Simulation summary

| Crystal | Space group | Case | Method | Remark | Result | lab value |
|---|---|---|---|---|---|---|
| NiN2O6 | Pa-3, cubic | - | GGA-PBE | - | calculated band gap 1.82 eV | - |
| WMoO6 | P21 | - | PET-MAD-S 1.6 (machine-learned potential) | - | volume 13.7 Å³/atom | - |
| TiSiC2 | P6_3mc, hexagonal | - | r²SCAN | doubtful: it includes the strain energy of another functional's geometry | energy of formation -0.25 eV/atom | - |
| HFeO2 | P-1, triclinic | under 4 GPa | PBEsol+U | - | net moment 0.00 μB/atom | - |
| LuSbAs | C2 | -3% uniaxial strain along [010] | GGA-PBEsol | - | lattice constant a 5.792 Å; lattice constant b 5.467 Å; lattice constant c 17.18 Å; density 9.073 g/cm³; mean distance to the nearest neighbour 2.739 Å; shortest distance from As to its first shell of neighbours 2.636 Å | - |
| ordered AlSe0.5S0.5 | P-6m2, hexagonal | ordered, space group P-6m2, 0% unlike pairs | PBE+D3(BJ) | - | density 2.983 g/cm³; mean distance to the nearest neighbour 2.382 Å; lattice constant a 3.638 Å; lattice constant c 32.05 Å | - |
| PbZn3Te4 | P6_3mc, hexagonal | - | GGA-PBEsol | - | lowest optical phonon at the zone centre (negative if imaginary) 23.08 cm⁻¹ | - |
| Co5Ge2Si3 | P4/mmm | - | GGA-PBEsol | - | net moment 0.26 μB/atom | - |
| HfTiWN3 | P3m1 | - | PET-OMAD-S (machine-learned potential) | - | energy of formation -1.28 eV/atom | - |
| ordered Ga0.125Al0.875P | Pm, monoclinic | +1% uniaxial strain parallel to [010] | PET-MAD-S 1.6 (machine-learned potential) | - | energy relative to the unstrained cell 0.862 meV/atom; uniaxial stress, positive in tension 1.300 GPa | - |
| ZrCdN2 | R-3m, rhombohedral | - | MACE-MPA-0 (machine-learned potential) | - | elastic constant C11 312.3 GPa; elastic constant C12 137.1 GPa; elastic constant C13 103.1 GPa; elastic constant C33 214.4 GPa; elastic constant C44 2.34 GPa | - |
| SiC | P6_3/mmc, hexagonal | under 2 GPa | GFN1-xTB (tight binding) | without LO-TO splitting | top optical phonon 905 cm-1 | SiC (3-layer polytype, F-43m) at ambient pressure: highest zone-centre phonon 795 cm⁻¹ (Raman) |